[HSE06] ordered Mg₀.₁₂₅Zn₀.₈₇₅O (C2), neutral interstitial Li atom, 32-atom cell: calculated widest band gap in the vicinity of the Fermi level = 2.468 eV, calculated energy gap between occupied and unoccupied states = 0.000 eV
[HISS] As2OS2 (P1): calculated widest band gap in the vicinity of the Fermi level = 2.146 eV, calculated energy gap between occupied and unoccupied states = 2.146 eV
[HSE06] scheelite-type VLuO₄, substitutional Ti on the Lu site, 1 in 4 (remark: doubtful): calculated widest band gap in the vicinity of the Fermi level = 1.857 eV [experiment: VLuO4 (I41/amd): optical gap = 3.76 eV (at an unstated temperature, by optical absorption, on a single crystal)]
[LDA] MgCd2HgS4 (Pm), Bi substituting for Mg, 1 in 4: calculated widest band gap in the vicinity of the Fermi level = 1.060 eV, calculated energy gap between occupied and unoccupied states = 0.000 eV
[HSE06] zirconium tungsten oxide (ZrW₂O₈), freestanding sheet: calculated widest band gap in the vicinity of the Fermi level = 5.202 eV, calculated energy gap between occupied and unoccupied states = 5.202 eV
[PBEsol] BaN₃Cl (P2₁/m), neutral N vacancy defect (2-fold site), 30-atom cell: calculated widest band gap in the vicinity of the Fermi level = 3.548 eV, calculated energy gap between occupied and unoccupied states = 0.184 eV
[r²SCAN] Cd₂Mg₂Se₃Te (Cm), neutral native Cd interstitial, 32-atom cell: calculated widest band gap in the vicinity of the Fermi level = 0.979 eV, calculated energy gap between occupied and unoccupied states = 0.747 eV
[HSE06] ordered InAs₀.₇₅Sb₀.₂₅ (I4̄2m), neutral Sb vacancy defect, 32-atom cell: calculated widest band gap in the vicinity of the Fermi level = 0.529 eV, calculated energy gap between occupied and unoccupied states = 0.000 eV
[vdW-DF2] magnesium cadmium zinc oxide (Mg₃Cd₂Zn₃O₈) (Pm): calculated widest band gap in the vicinity of the Fermi level = 0.872 eV, calculated energy gap between occupied and unoccupied states = 0.872 eV
[RS-DDH] zinc-blende BeSe (F4̄3m), substitutional Cr on the Be site, 1 in 27 (remark: doubtful: differences from other cells or methods may come from unequal k-meshes, smearings or other settings): calculated widest band gap in the vicinity of the Fermi level = 1.635 eV, calculated energy gap between occupied and unoccupied states = 1.635 eV [experiment: undoped BeSe (F-43m): band gap = 4.2 eV]
[HSE06] K3Au3As2 (R-3m), neutral K vacancy (14-fold site), 32-atom cell: calculated widest band gap in the vicinity of the Fermi level = 1.576 eV, calculated energy gap between occupied and unoccupied states = 0.000 eV
[HSE06] barium bismuth aluminum oxide (BaBi₂Al₂O₇) (R32), substitutional As on the Bi site, 1 in 8: calculated widest band gap in the vicinity of the Fermi level = 4.476 eV, calculated energy gap between occupied and unoccupied states = 4.476 eV
[PBEsol+D3(BJ)] chalcopyrite AlCuSe₂ (I4̄2d), substitutional As on the Cu site, 1 in 10: calculated widest band gap in the vicinity of the Fermi level = 0.867 eV, calculated energy gap between occupied and unoccupied states = 0.867 eV [experiment: undoped AlCuSe2 (chalcopyrite, I-42d): band gap = 2.7 eV (direct)]
[HISS] Sn2Ge3Si7 (Pm), neutral Si-on-Sn antisite (next to 4 Si), 24-atom cell: calculated widest band gap in the vicinity of the Fermi level = 1.141 eV, calculated energy gap between occupied and unoccupied states = 1.141 eV
[DD-RSH-CAM] scandium indium aluminum nitride (ScIn₂Al₂N₅) (Imm2), substitutional Cd on the Al site, 1 in 10 (remark: doubtful): calculated widest band gap in the vicinity of the Fermi level = 1.771 eV
[HSE06+D3(BJ)] InAsS3 (Pnma), Sb substituting for As, 1 in 8: calculated widest band gap in the vicinity of the Fermi level = 1.589 eV, calculated energy gap between occupied and unoccupied states = 1.589 eV
[rVV10] orthorhombic SiS2 (Ibam), Sb substituting for Si, 1 in 12: calculated widest band gap in the vicinity of the Fermi level = 1.831 eV, calculated energy gap between occupied and unoccupied states = 0.335 eV
[DSH] barium bismuth niobium oxide (Ba₂BiNbO₆) (R3), neutral native Ba interstitial, 30-atom cell: calculated widest band gap in the vicinity of the Fermi level = 2.809 eV, calculated energy gap between occupied and unoccupied states = 1.256 eV [experiment: Ba2BiNbO6 (double perovskite, R-3): band gap = 2.8 eV (film, 300 K, UV-vis-NIR absorption)]
[GW (G0W0@r²SCAN)] Ge₂N₂O (Cmc2₁), substitutional Re on the Ge site, 25% Re (remark: doubtful): calculated widest band gap in the vicinity of the Fermi level = 1.723 eV
[HSE06] Cu₂BeSiS₄ (I4̄2m), substitutional Co on the Cu site, 1 in 10: calculated widest band gap in the vicinity of the Fermi level = 2.016 eV, calculated energy gap between occupied and unoccupied states = 2.016 eV, net magnetic moment of the simulation cell (spin only) = 2 μ_B, maximum local spin moment = 1.837 μ_B
[LDA] Cd₃Mg₂Se₂Te₃ (Imm2), neutral Te vacancy defect (next to 2 Cd and 2 Mg), 30-atom cell: calculated widest band gap in the vicinity of the Fermi level = 1.217 eV, calculated energy gap between occupied and unoccupied states = 1.217 eV
[HISS] MnPt2Se6, P substituting for Se (next to 1 Mn and 2 Pt) in a sheet, 1 in 18: calculated widest band gap in the vicinity of the Fermi level = 0.724 eV, calculated energy gap between occupied and unoccupied states = 0.724 eV, net magnetic moment of the simulation cell (spin only) = 10 μ_B, maximum local spin moment = 3.999 μ_B
[r²SCAN] CuK₆Si₂O₈ (P1̄), substitutional S on the O site (site 3 of 4), 4.17% S: calculated widest band gap in the vicinity of the Fermi level = 1.243 eV, calculated energy gap between occupied and unoccupied states = 1.243 eV
[r²SCAN] Ga5Al2Sb7 (Cm): calculated widest band gap in the vicinity of the Fermi level = 0.642 eV, calculated energy gap between occupied and unoccupied states = 0.642 eV